r2SCAN+D3(BJ) predicts that HfTiI5Br in Amm2 (2 + 2 superlattice) (remark: doubtful: it includes the strain energy of another functional's geometry) has a formation energy from the elements of -1.3 eV per atom. rev-vdW-DF2 gives TiMoCu in P4/nmm (remark: doubtful: it includes the strain energy of another functional's geometry) a formation energy from the elements of -0.2 eV per atom. vdW-DF2 predicts that monoclinic AlSnGaNi2 in P2/m, monoclinic ((1+1) SL) (remark: doubtful: it includes the strain energy of another functional's geometry) has a formation energy from the elements of -0.1 eV per atom. MS-B86bl predicts that Ni2BC in C2/m (2 + 2 superlattice) has a formation energy from the elements of 0.2 eV per atom. RPA@r2SCAN gives cubic ZnRhIrTi in F-43m, cubic a formation energy from the elements of -0.8 eV per atom. DFT-PBEsol gives TiTcNiAl in F-43m a formation energy from the elements of -0.5 eV per atom. AM05 predicts that D03 AlFe3 (remark: doubtful: it includes the strain energy of another functional's geometry) has a formation energy from the elements of -0.2 eV per atom. Experimentally, it has a formation enthalpy of -78 kJ/mol, or -0.202 eV/atom (assessed experimental data). DFT-PBEsol gives Ce2Au2SiGe in P3m1 (1 + 1 superlattice) a formation energy from the elements of -0.7 eV per atom. DFT-r2SCAN gives cubic Nb6GeSb in Pm-3, cubic ((1+1) SL) a formation energy from the elements of -0.3 eV per atom. DFT-PBEsol predicts that orthorhombic PtGe2 in Pnnm, orthorhombic has a formation energy from the elements of -0.4 eV per atom. DFT-PBEsol gives Ta2WAl in P4/mmm a formation energy from the elements of -0.1 eV per atom. MACE-MPA-0 (machine-learned potential) gives La2Ir2AlGa2 in Cm a formation energy from the elements of -0.8 eV per atom. DFT-PBEsol predicts that MoPt2Pd2 in C2/m has a formation energy from the elements of -0.2 eV per atom. AM05 gives monoclinic PtNiSrGe in P2/m, monoclinic ((1+1) SL) (remark: doubtful: it includes the strain energy of another functional's geometry) a formation energy from the elements of -0.5 eV per atom. DFT-PBEsol predicts that CrRu5 in P4/mmm has a formation energy from the elements of 0.1 eV per atom. rSCAN gives tetragonal Re2S2TeSe in P-4m2, tetragonal ((2+2) SL) (remark: doubtful: it includes the strain energy of another functional's geometry) a formation energy from the elements of -0.5 eV per atom. PET-OMAD-S (machine-learned potential) gives orthorhombic ZrCuAgS3 in Cmcm, orthorhombic a formation energy from the elements of -0.9 eV per atom. RPA@r2SCAN gives TlF in Cmcm a formation energy from the elements of -1.8 eV per atom. Experiment gives TlF (Pbcm) a formation enthalpy of -324.6 kJ/mol (298 K). MACE-MPA-0 (machine-learned potential) gives Hf4WRu in P4/mmm a formation energy from the elements of -0.2 eV per atom. DFT-HSE06 predicts that tetragonal PdNiSi in P4/nmm, tetragonal has a formation energy from the elements of -0.8 eV per atom. MS1 gives rhombohedral Au8PtBa3 in R-3m, rhombohedral (remark: doubtful: it includes the strain energy of another functional's geometry) a formation energy from the elements of -0.5 eV per atom. DFT-HSE06 gives monoclinic CoSrBaGe in Pm, monoclinic ((1+1) SL) (remark: doubtful: it includes the strain energy of another functional's geometry) a formation energy from the elements of 0.0 eV per atom. DFT-r2SCAN gives ReMoB2 in I-4m2 (1 + 1 superlattice) a formation energy from the elements of -0.3 eV per atom. DFT-r2SCAN gives rhombohedral Al2ZnCoSc4 in R-3m, rhombohedral (remark: doubtful: it includes the strain energy of another functional's geometry) a formation energy from the elements of -0.4 eV per atom. DFT-r2SCAN predicts that orthorhombic In8TeSeS2 in Pmm2, orthorhombic ((2+2) SL) has a formation energy from the elements of -0.4 eV per atom. DFT (LDA) gives B2 RuSi a formation energy from the elements of -0.7 eV per atom. In the lab, RuSi (phase not stated) shows a formation enthalpy of -67 kJ/mol (298 K). r2SCAN-L gives tetragonal GaCr4 in I4/m, tetragonal a formation energy from the elements of 0.0 eV per atom. DFT-r2SCAN predicts that orthorhombic RuNiSrSiGe in Imm2, orthorhombic ((3+3) SL) has a formation energy from the elements of -0.6 eV per atom. RPA@r2SCAN predicts that orthorhombic ordered Sc0.5Ga0.5N in Pmc21, orthorhombic (remark: doubtful: it includes the strain energy of another functional's geometry) has a formation energy from the elements of -1.1 eV per atom. DFT-r2SCAN predicts that Pd3Ag2Sb in Cmmm has a formation energy from the elements of -0.2 eV per atom. LAK predicts that tetragonal AuAgPt6 in P4/mmm, tetragonal ((1+1) SL) has a formation energy from the elements of 0.0 eV per atom. PET-OMAD-S (machine-learned potential) predicts that trigonal Cd2NaKSb2 in P-3m1, trigonal has a formation energy from the elements of -0.3 eV per atom.